Relaxed structures from a DFT study of Re on Cd's site in CdTe (F-43m)

They can include metastable forms and reference structures, such as a clean host or a free molecule. Learned potentials proposed many of the starting structures, and made any amorphous part.

A periodic cell (Cd26ReTe27, charge +3, atomic moments summing to 1.6 μB), relaxed in r2SCAN+rVV10 with forces of up to 0.14 eV/Å left:
54
Lattice="9.7754 0 -9.7754 0 9.7754 -9.7754 9.7754 9.7754 0" pbc="T T T"
Te 11.222 11.239 -18.107
Te 18.053 18.061 -18.053
Te 14.674 14.667 -17.903
Te 14.666 11.442 -14.66
Te 17.904 14.665 -14.675
Te 14.665 17.917 -14.665
Te 11.396 8.155 -14.637
Te 8.167 11.378 -14.634
Te 11.428 14.669 -14.647
Cd 6.523 6.533 -13.026
Cd 9.778 9.768 -12.981
Cd 13.013 13.021 -13.003
Te 11.388 4.913 -11.389
Te 8.137 8.133 -11.412
Te 14.643 8.158 -11.392
Te 4.914 11.38 -11.382
Te 11.403 11.393 -11.403
Te 8.165 14.629 -11.386
Te 14.653 14.665 -11.418
Te 11.278 18.062 -11.271
Te 18.097 11.249 -11.227
Cd 9.775 6.576 -9.775
Cd 6.566 9.77 -9.773
Cd 12.984 9.768 -9.776
Cd 9.774 12.982 -9.775
Re 9.772 19.509 -9.779
Cd 6.452 3.328 -9.68
Cd 3.296 6.485 -9.687
Te 8.159 4.912 -8.164
Te 4.908 8.158 -8.156
Te 14.633 11.378 -8.17
Te 11.382 14.63 -8.167
Te 11.408 8.133 -8.14
Te 8.146 11.393 -8.147
Cd 9.77 9.766 -6.564
Cd 6.471 0.096 -6.471
Cd 3.262 3.271 -6.513
Cd 0.087 6.484 -6.475
Cd 6.498 6.511 -6.499
Cd 13.028 6.538 -6.524
Cd 3.317 9.7 -6.454
Cd 6.544 13.022 -6.541
Cd 9.671 3.348 -6.433
Te 4.886 4.867 -4.889
Te 8.154 8.153 -4.909
Te 11.381 11.377 -4.919
Cd 3.31 0.097 -3.308
Cd 0.101 3.336 -3.33
Cd 6.512 3.271 -3.262
Cd 3.284 6.511 -3.27
Cd 9.694 6.485 -3.291
Cd 6.467 9.702 -3.309
Cd 3.33 3.338 -0.097
Cd 6.484 6.485 -0.083

A periodic cell (Cd26ReTe27, charge +1), relaxed in r2SCAN+rVV10 with forces of up to 0.12 eV/Å left:
54
Lattice="9.7754 0 -9.7754 0 9.7754 -9.7754 9.7754 9.7754 0" pbc="T T T"
Te 11.264 11.269 -18.058
Te 18.035 18.03 -18.035
Te 14.662 14.651 -17.927
Te 11.403 8.153 -14.653
Te 8.149 11.396 -14.654
Te 14.668 11.409 -14.661
Te 11.404 14.648 -14.67
Te 17.926 14.652 -14.659
Te 14.662 17.925 -14.664
Cd 6.516 6.519 -13.034
Cd 9.775 9.784 -13.012
Cd 13.033 13.038 -13.028
Te 11.398 4.898 -11.401
Te 8.138 8.139 -11.412
Te 14.652 8.151 -11.399
Te 4.897 11.4 -11.397
Te 11.404 11.406 -11.405
Te 8.154 14.657 -11.398
Te 14.663 14.655 -11.398
Te 18.053 11.268 -11.273
Te 11.296 18.031 -11.29
Cd 9.774 6.551 -9.775
Cd 6.537 9.784 -9.774
Cd 13.011 9.784 -9.771
Cd 9.776 13.028 -9.77
Re 9.772 19.511 -9.78
Cd 6.526 3.256 -9.749
Cd 3.263 6.531 -9.745
Te 8.147 4.897 -8.155
Te 14.652 11.397 -8.153
Te 11.397 14.66 -8.151
Te 11.408 8.137 -8.14
Te 4.898 8.153 -8.145
Te 8.146 11.401 -8.143
Cd 6.518 0.035 -6.52
Cd 3.261 3.277 -6.514
Cd 9.738 3.261 -6.525
Cd 0.025 6.531 -6.509
Cd 6.513 6.521 -6.507
Cd 13.038 6.52 -6.518
Cd 3.256 9.764 -6.518
Cd 9.776 9.78 -6.529
Cd 6.524 13.04 -6.52
Te 4.887 4.885 -4.887
Te 8.152 8.143 -4.891
Te 11.4 11.397 -4.896
Cd 3.262 0.038 -3.255
Cd 6.516 3.276 -3.258
Cd 3.268 6.522 -3.264
Cd 9.763 6.521 -3.258
Cd 6.522 9.752 -3.253
Cd 0.032 3.258 -3.247
Cd 3.245 3.261 -0.028
Cd 6.517 6.528 -0.026

A periodic cell (Cd26ReTe27, charge +1, atomic moments summing to 1.6 μB), relaxed in r2SCAN+rVV10 with forces of up to 0.15 eV/Å left:
54
Lattice="9.7754 0 -9.7754 0 9.7754 -9.7754 9.7754 9.7754 0" pbc="T T T"
Te 18.065 18.055 -18.073
Te 11.359 11.239 -17.942
Te 14.674 14.67 -17.934
Cd 9.808 6.546 -16.282
Te 14.667 11.445 -14.66
Te 11.417 14.668 -14.657
Te 17.918 14.669 -14.667
Te 14.664 17.934 -14.664
Te 11.408 8.142 -14.632
Te 8.157 11.391 -14.649
Cd 6.506 6.523 -13.028
Cd 9.781 9.781 -13.002
Cd 13.034 13.051 -13.009
Te 11.391 4.86 -11.38
Te 8.139 8.135 -11.408
Te 14.646 8.139 -11.404
Te 17.973 11.21 -11.38
Te 4.892 11.393 -11.398
Te 11.406 11.406 -11.4
Te 8.155 14.661 -11.406
Te 14.659 14.668 -11.38
Te 11.247 18.057 -11.269
Re 9.781 0.097 -9.769
Cd 9.773 6.54 -9.774
Cd 3.23 6.56 -9.755
Cd 6.534 9.78 -9.77
Cd 13.015 9.778 -9.775
Cd 3.26 13.018 -9.772
Cd 9.773 13.035 -9.774
Cd 16.305 13 -9.776
Te 8.158 4.855 -8.17
Te 14.654 11.392 -8.152
Te 4.899 8.141 -8.144
Te 11.406 8.134 -8.144
Te 8.146 11.402 -8.149
Te 11.39 14.665 -8.149
Cd 6.538 0.029 -6.529
Cd 3.256 3.278 -6.515
Cd 9.748 3.279 -6.485
Cd 6.518 6.49 -6.534
Cd 13.046 6.525 -6.523
Cd 3.315 9.737 -6.451
Cd 9.768 9.773 -6.537
Cd 6.527 13.049 -6.534
Te 4.886 4.88 -4.888
Te 8.139 8.128 -4.918
Te 11.392 11.39 -4.903
Cd 0.032 3.27 -3.277
Cd 6.518 3.273 -3.259
Cd 9.75 6.536 -3.267
Cd 6.464 9.727 -3.321
Cd 3.241 0.029 -3.245
Cd 3.257 6.494 -3.244
Cd 6.541 6.552 -0.023

A periodic cell (Cd26ReTe27, charge -1), relaxed in r2SCAN+rVV10 with forces of up to 0.17 eV/Å left:
54
Lattice="9.7754 0 -9.7754 0 9.7754 -9.7754 9.7754 9.7754 0" pbc="T T T"
Cd 13.023 12.966 -19.484
Te 18.135 18.113 -18.162
Te 11.415 11.22 -17.881
Te 14.659 14.685 -17.936
Cd 19.506 16.392 -16.358
Cd 16.383 19.499 -16.38
Cd 9.827 12.979 -16.273
Cd 16.294 13.095 -16.286
Cd 13.055 16.307 -16.265
Te 8.136 11.376 -14.656
Te 14.652 11.476 -14.657
Te 17.946 14.685 -14.655
Te 14.664 17.977 -14.658
Te 11.404 8.11 -14.636
Te 11.391 14.689 -14.648
Cd 12.991 6.452 -12.995
Cd 9.777 9.77 -13.019
Cd 19.477 12.944 -13.008
Cd 6.508 13.018 -13.012
Cd 13.024 13.086 -13.007
Cd 16.265 16.297 -13.043
Cd 12.931 19.48 -12.939
Te 11.372 4.784 -11.381
Te 8.144 8.118 -11.389
Te 14.632 8.109 -11.42
Te 17.93 11.153 -11.394
Te 4.87 11.364 -11.397
Te 11.394 11.409 -11.394
Te 8.125 14.671 -11.407
Te 14.66 14.681 -11.357
Te 11.148 18.106 -11.18
Cd 9.768 6.471 -9.765
Cd 6.515 9.768 -9.752
Cd 13.024 9.763 -9.781
Cd 16.318 12.937 -9.839
Cd 9.761 13.068 -9.765
Cd 12.95 16.386 -9.805
Re 9.796 0.23 -9.745
Cd 16.344 6.605 -9.742
Te 8.154 4.784 -8.159
Te 4.895 8.107 -8.129
Te 11.389 8.117 -8.146
Te 8.134 11.412 -8.134
Te 14.657 11.374 -8.144
Te 11.398 14.674 -8.131
Cd 6.539 6.453 -6.543
Cd 9.758 9.768 -6.511
Cd 13.024 13.027 -6.517
Cd 3.333 9.736 -6.424
Te 4.88 4.858 -4.879
Te 8.12 8.108 -4.907
Te 11.4 11.374 -4.882
Cd 6.435 9.749 -3.331
Cd 9.793 6.598 -3.196

A periodic cell (Cd26ReTe27, charge -1, atomic moments summing to 1.4 μB), relaxed in r2SCAN+rVV10 with forces of up to 0.16 eV/Å left:
54
Lattice="9.7754 0 -9.7754 0 9.7754 -9.7754 9.7754 9.7754 0" pbc="T T T"
Cd 13.004 13.02 -19.493
Cd 16.341 16.319 -19.526
Te 18.104 17.986 -18.095
Te 11.31 11.301 -18.005
Te 14.665 14.68 -17.919
Cd 16.396 19.502 -16.388
Cd 13.008 9.819 -16.311
Cd 9.828 13.025 -16.315
Cd 16.285 13.056 -16.282
Cd 13.064 16.329 -16.268
Cd 19.531 16.318 -16.329
Te 11.409 8.132 -14.674
Te 8.156 11.395 -14.684
Te 14.664 11.406 -14.661
Te 11.415 14.68 -14.665
Te 17.913 14.683 -14.663
Te 14.663 18.01 -14.663
Cd 16.265 16.329 -13.054
Cd 13.032 6.524 -13.025
Cd 9.784 9.777 -13.045
Cd 16.319 9.81 -13.012
Cd 6.508 13.008 -13.039
Cd 19.501 13.026 -13.009
Cd 13.045 13.056 -13.038
Cd 9.801 16.314 -12.994
Cd 12.933 19.502 -12.934
Te 11.407 4.866 -11.406
Te 8.146 8.143 -11.402
Te 14.678 8.133 -11.406
Te 4.859 11.394 -11.394
Te 11.409 11.402 -11.409
Te 8.134 14.637 -11.419
Te 14.661 14.682 -11.404
Te 18.01 11.302 -11.328
Te 11.22 17.988 -11.23
Re 9.77 0.039 -9.778
Cd 9.777 6.504 -9.774
Cd 6.503 9.778 -9.767
Cd 13.047 9.778 -9.781
Cd 16.324 13.019 -9.829
Cd 9.777 13.05 -9.772
Cd 12.988 16.325 -9.795
Te 14.689 11.393 -8.157
Te 8.143 4.866 -8.145
Te 4.872 8.137 -8.14
Te 11.403 8.142 -8.147
Te 8.14 11.401 -8.141
Te 11.419 14.638 -8.131
Cd 3.272 3.233 -6.507
Cd 6.521 6.524 -6.523
Cd 9.769 9.777 -6.503
Te 4.888 4.878 -4.886
Te 8.143 8.129 -4.877
Te 11.394 11.395 -4.866

A periodic cell (Cd26ReTe27, charge -3), relaxed in r2SCAN+rVV10:
54
Lattice="9.7754 0 -9.7754 0 9.7754 -9.7754 9.7754 9.7754 0" pbc="T T T"
Cd 12.985 12.988 -19.44
Cd 16.411 16.329 -19.434
Te 18.176 18.131 -18.177
Te 11.345 11.266 -17.941
Te 14.651 14.679 -17.912
Cd 19.437 16.331 -16.411
Cd 16.421 19.467 -16.409
Cd 13.035 9.789 -16.264
Cd 9.856 13.001 -16.307
Cd 16.279 13.075 -16.27
Cd 13.068 16.319 -16.258
Te 11.376 8.079 -14.687
Te 8.147 11.387 -14.676
Te 14.667 11.433 -14.658
Te 11.422 14.675 -14.666
Te 14.658 18.025 -14.658
Te 17.909 14.688 -14.649
Cd 9.794 9.758 -13.058
Cd 16.255 16.32 -13.059
Cd 12.996 6.51 -12.991
Cd 6.5 12.998 -13.013
Cd 19.434 12.983 -12.993
Cd 13.057 13.065 -13.037
Cd 9.889 16.315 -12.913
Cd 12.884 19.447 -12.897
Te 11.381 4.808 -11.387
Te 8.141 8.143 -11.391
Te 14.692 8.078 -11.376
Te 17.952 11.24 -11.367
Te 4.834 11.376 -11.386
Te 11.415 11.39 -11.41
Te 8.134 14.629 -11.403
Te 14.666 14.687 -11.399
Te 11.112 18.128 -11.135
Cd 16.324 12.978 -9.878
Cd 12.895 16.331 -9.883
Re 9.763 0.261 -9.765
Cd 9.767 6.476 -9.767
Cd 13.068 9.758 -9.787
Cd 9.778 13.039 -9.762
Cd 6.469 9.76 -9.741
Te 8.14 4.812 -8.154
Te 4.835 8.082 -8.16
Te 11.395 8.137 -8.145
Te 8.129 11.389 -8.127
Te 14.692 11.384 -8.148
Te 11.416 14.629 -8.12
Cd 6.533 6.516 -6.544
Cd 9.749 9.755 -6.472
Cd 13.037 12.993 -6.495
Te 4.882 4.875 -4.875
Te 8.166 8.068 -4.851
Te 11.385 11.382 -4.846
Cd 6.499 9.765 -3.277

A periodic cell (Cd26ReTe27, charge -3, atomic moments summing to 1.5 μB), relaxed in r2SCAN+rVV10 with forces of up to 0.18 eV/Å left:
54
Lattice="9.7754 0 -9.7754 0 9.7754 -9.7754 9.7754 9.7754 0" pbc="T T T"
Cd 13.013 12.985 -19.467
Cd 16.376 16.355 -19.445
Te 18.104 18.103 -18.115
Te 11.324 11.301 -18.001
Te 14.664 14.673 -17.92
Cd 19.444 16.364 -16.384
Cd 16.372 19.445 -16.373
Cd 13.011 9.829 -16.316
Cd 9.852 12.979 -16.311
Cd 16.278 13.064 -16.265
Cd 13.053 16.296 -16.272
Te 11.393 8.115 -14.695
Te 8.127 11.39 -14.681
Te 14.667 11.403 -14.66
Te 11.404 14.669 -14.666
Te 17.931 14.678 -14.659
Te 14.666 17.944 -14.659
Cd 9.786 9.779 -13.068
Cd 13.058 13.064 -13.052
Cd 13.006 6.526 -13.011
Cd 16.316 9.815 -13.006
Cd 6.529 13.036 -13.019
Cd 19.462 12.967 -13.008
Cd 16.281 16.296 -13.046
Cd 12.954 19.447 -12.952
Cd 9.883 16.35 -12.949
Te 11.4 4.825 -11.41
Te 8.154 8.141 -11.396
Te 14.684 8.109 -11.394
Te 4.868 11.393 -11.419
Te 11.409 11.403 -11.41
Te 8.143 14.682 -11.406
Te 14.665 14.678 -11.397
Te 18.007 11.276 -11.319
Te 11.212 18.102 -11.224
Cd 16.317 12.97 -9.866
Cd 12.944 16.365 -9.88
Re 9.783 0.133 -9.77
Cd 9.776 6.469 -9.774
Cd 6.485 9.782 -9.763
Cd 13.067 9.777 -9.781
Cd 9.778 13.07 -9.772
Te 4.861 8.115 -8.156
Te 11.397 8.134 -8.152
Te 8.138 4.825 -8.15
Te 8.144 11.401 -8.139
Te 14.679 11.394 -8.13
Te 11.409 14.685 -8.142
Cd 6.543 6.527 -6.539
Cd 9.771 9.774 -6.478
Cd 13.027 13.04 -6.524
Te 4.888 4.889 -4.886
Te 8.157 8.109 -4.859
Te 11.422 11.394 -4.87

A periodic cell (Cd26ReTe27, charge -2, atomic moments summing to 0.7 μB), relaxed in r2SCAN+rVV10 with forces of up to 0.11 eV/Å left:
54
Lattice="9.7754 0 -9.7754 0 9.7754 -9.7754 9.7754 9.7754 0" pbc="T T T"
Cd 13.014 12.98 -19.462
Cd 16.372 16.353 -19.48
Te 18.168 18.081 -18.173
Te 11.367 11.262 -17.941
Te 14.663 14.682 -17.921
Cd 19.475 16.354 -16.372
Cd 16.419 19.454 -16.41
Cd 13.05 9.775 -16.26
Cd 9.852 12.982 -16.294
Cd 16.281 13.071 -16.277
Cd 13.066 16.314 -16.26
Te 11.396 8.098 -14.666
Te 8.143 11.372 -14.678
Te 14.657 11.431 -14.66
Te 11.411 14.679 -14.661
Te 17.923 14.681 -14.657
Te 14.667 18.001 -14.658
Cd 16.268 9.778 -13.055
Cd 16.261 16.308 -13.052
Cd 13.004 6.486 -12.999
Cd 9.786 9.765 -13.041
Cd 6.511 12.996 -13.018
Cd 19.465 12.968 -13.011
Cd 13.045 13.07 -13.031
Cd 9.838 16.339 -12.959
Cd 12.908 19.449 -12.911
Te 11.389 4.797 -11.394
Te 8.149 8.123 -11.389
Te 14.667 8.102 -11.4
Te 17.97 11.227 -11.367
Te 4.856 11.365 -11.393
Te 11.404 11.403 -11.403
Te 8.124 14.651 -11.416
Te 14.665 14.678 -11.385
Te 11.142 18.072 -11.166
Cd 16.324 12.958 -9.86
Re 9.789 0.199 -9.763
Cd 9.773 6.459 -9.769
Cd 13.045 9.764 -9.783
Cd 9.771 13.069 -9.768
Cd 12.94 16.352 -9.842
Cd 6.495 9.759 -9.747
Te 8.15 4.794 -8.153
Te 4.869 8.092 -8.138
Te 11.392 8.121 -8.149
Te 8.137 11.4 -8.137
Te 14.685 11.371 -8.145
Te 11.416 14.651 -8.123
Cd 6.538 6.474 -6.539
Cd 9.754 9.758 -6.494
Cd 13.034 13 -6.512
Te 4.882 4.856 -4.878
Te 8.137 8.091 -4.879
Te 11.399 11.369 -4.866

A periodic cell (Cd26ReTe27, charge -2, atomic moments summing to 2.1 μB), relaxed in r2SCAN+rVV10 with forces of up to 0.14 eV/Å left:
54
Lattice="9.7754 0 -9.7754 0 9.7754 -9.7754 9.7754 9.7754 0" pbc="T T T"
Cd 12.982 12.974 -19.462
Cd 16.332 16.349 -19.471
Te 11.282 11.263 -18.032
Te 18.025 18.033 -18.029
Te 14.648 14.658 -17.922
Cd 12.986 9.845 -16.327
Cd 9.853 12.971 -16.332
Cd 16.271 13.063 -16.265
Cd 13.038 16.291 -16.273
Cd 19.471 16.35 -16.337
Cd 16.331 19.498 -16.331
Te 11.4 8.133 -14.676
Te 8.135 11.399 -14.667
Te 14.654 11.403 -14.654
Te 11.392 14.657 -14.663
Te 14.661 17.923 -14.652
Te 17.926 14.659 -14.647
Cd 13.014 6.522 -13.017
Cd 9.774 9.774 -13.047
Cd 16.325 9.843 -12.98
Cd 6.526 13.033 -13.006
Cd 19.462 12.964 -12.98
Cd 13.043 13.062 -13.037
Cd 9.837 16.342 -12.976
Cd 16.285 16.288 -13.03
Cd 12.985 19.495 -12.98
Te 11.405 4.834 -11.412
Te 8.151 8.131 -11.385
Te 14.668 8.13 -11.402
Te 4.873 11.395 -11.398
Te 11.397 11.402 -11.4
Te 8.137 14.684 -11.394
Te 14.666 14.658 -11.387
Te 18.032 11.257 -11.279
Te 11.284 18.028 -11.291
Cd 9.773 6.457 -9.769
Cd 6.49 9.768 -9.754
Cd 13.043 9.773 -9.771
Cd 16.335 12.967 -9.85
Cd 9.767 13.065 -9.763
Cd 12.976 16.347 -9.84
Re 9.772 19.521 -9.77
Te 8.13 4.835 -8.133
Te 4.862 8.123 -8.13
Te 11.386 8.127 -8.146
Te 8.133 11.403 -8.132
Te 14.662 11.399 -8.136
Te 11.396 14.685 -8.138
Cd 6.523 6.512 -6.519
Cd 9.759 9.766 -6.485
Cd 13.012 13.035 -6.521
Te 4.88 4.87 -4.877
Te 8.128 8.125 -4.86
Te 11.401 11.393 -4.872

A periodic cell (Cd26ReTe27, atomic moments summing to 0.7 μB), relaxed in r2SCAN+rVV10 with forces of up to 0.20 eV/Å left:
54
Lattice="9.7754 0 -9.7754 0 9.7754 -9.7754 9.7754 9.7754 0" pbc="T T T"
Te 18.069 18.057 -18.083
Te 11.368 11.242 -17.933
Te 14.661 14.681 -17.929
Cd 9.769 6.581 -16.318
Cd 6.564 9.775 -16.335
Cd 9.803 12.998 -16.271
Cd 16.296 13.078 -16.292
Cd 13.043 16.311 -16.274
Te 14.656 11.457 -14.655
Te 17.932 14.678 -14.658
Te 14.662 17.959 -14.655
Te 11.409 8.125 -14.63
Te 8.148 11.384 -14.643
Te 11.395 14.681 -14.647
Cd 9.776 9.768 -13.005
Cd 6.511 13.027 -13.014
Cd 13.02 13.07 -13.006
Cd 16.275 16.303 -13.032
Cd 12.977 19.541 -12.978
Te 11.383 4.812 -11.384
Te 8.147 8.118 -11.386
Te 14.627 8.124 -11.419
Te 17.956 11.208 -11.367
Te 4.888 11.375 -11.386
Te 11.392 11.409 -11.394
Te 8.134 14.666 -11.4
Te 14.656 14.675 -11.371
Te 11.227 18.053 -11.244
Re 9.779 0.101 -9.76
Cd 9.768 6.48 -9.766
Cd 3.214 6.576 -9.765
Cd 16.314 6.577 -9.774
Cd 6.528 9.764 -9.751
Cd 13.007 9.764 -9.779
Cd 16.301 12.973 -9.801
Cd 9.762 13.053 -9.766
Cd 3.254 12.989 -9.734
Te 8.151 4.812 -8.15
Te 14.644 11.378 -8.153
Te 4.9 8.12 -8.12
Te 11.387 8.117 -8.148
Te 8.135 11.411 -8.136
Te 11.393 14.666 -8.137
Cd 6.525 6.458 -6.528
Cd 3.305 9.747 -6.452
Cd 9.758 9.767 -6.526
Cd 13.024 13.032 -6.518
Te 4.879 4.855 -4.88
Te 8.12 8.118 -4.91
Te 11.39 11.379 -4.894
Cd 6.459 9.745 -3.308
Cd 3.232 6.46 -3.235
Cd 9.762 6.57 -3.225
Cd 9.739 12.98 -3.247

A periodic cell (Cd26ReTe27, atomic moments summing to 2.4 μB), relaxed in r2SCAN+rVV10 with forces of up to 0.18 eV/Å left:
54
Lattice="9.7754 0 -9.7754 0 9.7754 -9.7754 9.7754 9.7754 0" pbc="T T T"
Te 18.116 17.922 -18.061
Te 11.297 11.348 -17.978
Te 14.665 14.681 -17.917
Cd 16.409 19.51 -16.383
Cd 12.997 9.816 -16.31
Cd 16.278 13.036 -16.294
Cd 13.071 16.345 -16.274
Te 11.414 8.139 -14.661
Te 8.164 11.395 -14.684
Te 14.66 11.397 -14.664
Te 11.443 14.682 -14.656
Te 17.883 14.686 -14.668
Te 14.663 18.019 -14.662
Cd 9.782 3.323 -13.055
Cd 13.06 6.538 -13.026
Cd 6.483 6.57 -13.044
Cd 9.782 9.78 -13.035
Cd 16.326 9.809 -13.019
Cd 13.053 13.036 -13.025
Cd 12.921 19.512 -12.94
Te 11.408 4.906 -11.402
Te 14.701 8.141 -11.399
Te 8.139 8.152 -11.405
Te 4.843 11.389 -11.391
Te 11.417 11.39 -11.407
Te 18.021 11.357 -11.364
Te 8.136 14.597 -11.424
Te 14.658 14.684 -11.403
Te 11.212 17.929 -11.258
Re 9.763 0.032 -9.781
Cd 6.544 3.278 -9.796
Cd 9.777 6.544 -9.773
Cd 6.497 9.778 -9.771
Cd 13.055 9.775 -9.777
Cd 9.776 13.013 -9.775
Cd 6.568 16.283 -9.784
Cd 12.987 16.288 -9.755
Cd 13.009 3.277 -9.749
Te 14.707 11.386 -8.161
Te 8.145 4.904 -8.147
Te 4.853 8.144 -8.147
Te 11.412 8.151 -8.143
Te 8.132 11.391 -8.143
Te 11.413 14.596 -8.126
Cd 3.29 3.213 -6.498
Cd 9.778 3.316 -6.497
Cd 0.043 6.486 -6.5
Cd 6.496 6.534 -6.519
Cd 9.768 9.777 -6.514
Te 4.886 4.874 -4.887
Te 8.137 8.134 -4.888
Te 11.385 11.393 -4.869
Cd 6.488 3.216 -3.276
Cd 9.742 6.486 -3.266

A periodic cell (Cd26ReTe27, charge +2, atomic moments summing to 0.8 μB), relaxed in r2SCAN+rVV10 with forces of up to 0.16 eV/Å left:
54
Lattice="9.7754 0 -9.7754 0 9.7754 -9.7754 9.7754 9.7754 0" pbc="T T T"
Te 11.255 11.264 -18.073
Te 18.029 18.04 -18.047
Te 14.665 14.656 -17.92
Te 14.664 11.418 -14.66
Te 17.908 14.662 -14.673
Te 14.665 17.928 -14.664
Te 11.403 8.151 -14.649
Te 8.166 11.388 -14.644
Te 11.422 14.665 -14.648
Cd 6.512 6.527 -13.029
Cd 9.78 9.77 -12.997
Cd 13.028 13.026 -13.01
Te 11.397 4.904 -11.397
Te 8.135 8.132 -11.413
Te 14.657 8.152 -11.4
Te 4.902 11.393 -11.395
Te 11.405 11.394 -11.403
Te 8.158 14.644 -11.395
Te 14.661 14.656 -11.401
Te 18.07 11.269 -11.258
Te 11.303 18.046 -11.276
Cd 9.774 6.56 -9.775
Cd 6.543 9.772 -9.774
Cd 13.007 9.772 -9.774
Cd 9.774 13.002 -9.775
Re 9.773 19.52 -9.776
Cd 6.5 3.285 -9.718
Cd 3.273 6.507 -9.722
Te 8.153 4.902 -8.154
Te 14.646 11.391 -8.157
Te 11.388 14.644 -8.159
Te 11.41 8.133 -8.141
Te 4.893 8.151 -8.148
Te 8.143 11.394 -8.149
Cd 6.503 0.067 -6.497
Cd 3.256 3.273 -6.51
Cd 9.702 3.323 -6.46
Cd 0.065 6.5 -6.488
Cd 6.502 6.515 -6.503
Cd 13.039 6.531 -6.52
Cd 3.277 9.739 -6.492
Cd 9.769 9.769 -6.549
Cd 6.527 13.026 -6.534
Te 4.886 4.873 -4.888
Te 8.147 8.149 -4.897
Te 11.384 11.386 -4.909
Cd 3.278 0.067 -3.279
Cd 0.077 3.316 -3.307
Cd 6.519 3.272 -3.265
Cd 3.278 6.516 -3.268
Cd 9.717 6.503 -3.278
Cd 6.503 9.74 -3.276
Cd 3.28 3.29 -0.056
Cd 6.504 6.506 -0.049

A periodic cell (Cd26ReTe27, charge +2, atomic moments summing to 2.4 μB), relaxed in r2SCAN+rVV10 with forces of up to 0.19 eV/Å left:
54
Lattice="9.7754 0 -9.7754 0 9.7754 -9.7754 9.7754 9.7754 0" pbc="T T T"
Te 18.046 18.057 -18.057
Te 11.352 11.233 -17.962
Te 14.677 14.674 -17.914
Te 14.665 11.455 -14.659
Te 17.915 14.672 -14.677
Te 14.665 17.925 -14.663
Te 11.411 8.143 -14.638
Te 8.168 11.386 -14.639
Te 11.421 14.677 -14.643
Cd 6.518 6.526 -13.029
Cd 9.786 9.766 -12.996
Cd 13.019 13.038 -13.004
Te 11.385 4.87 -11.383
Te 8.14 8.13 -11.41
Te 14.64 8.142 -11.411
Te 17.976 11.213 -11.357
Te 4.907 11.386 -11.383
Te 11.402 11.397 -11.401
Te 8.155 14.651 -11.396
Te 14.654 14.671 -11.401
Te 11.267 18.056 -11.284
Re 9.781 0.067 -9.771
Cd 9.775 6.554 -9.775
Cd 6.553 9.766 -9.767
Cd 12.998 9.762 -9.785
Cd 9.771 13.009 -9.778
Cd 6.484 3.285 -9.725
Cd 3.271 6.527 -9.713
Te 8.168 4.87 -8.164
Te 14.64 11.382 -8.169
Te 11.388 14.648 -8.161
Te 4.908 8.147 -8.139
Te 11.407 8.13 -8.142
Te 8.147 11.397 -8.149
Cd 9.762 9.762 -6.552
Cd 6.494 0.083 -6.488
Cd 3.259 3.269 -6.518
Cd 9.732 3.306 -6.457
Cd 0.061 6.525 -6.499
Cd 6.512 6.489 -6.518
Cd 13.034 6.532 -6.518
Cd 6.538 13.037 -6.538
Cd 3.336 9.725 -6.434
Te 4.884 4.864 -4.89
Te 8.136 8.139 -4.915
Te 11.381 11.382 -4.913
Cd 3.286 0.083 -3.286
Cd 0.052 3.295 -3.303
Cd 6.514 3.271 -3.258
Cd 3.263 6.49 -3.257
Cd 9.718 6.524 -3.277
Cd 6.445 9.72 -3.334
Cd 6.503 6.524 -0.057
Cd 3.303 3.295 -0.041
